crystal & case & experimental value & functional & remark & highest phonon wavenumber at q = 0 (without LO–TO splitting) [cm-1] \\
\hline
zinc telluride & (111)-plane biaxial strain: +2.25% & unstrained ZnTe (F-43m): highest zone-centre phonon 176.8 cm⁻¹ (inelastic neutron scattering at room temperature) & DFT (PBEsol) & without LO-TO splitting & 177 \\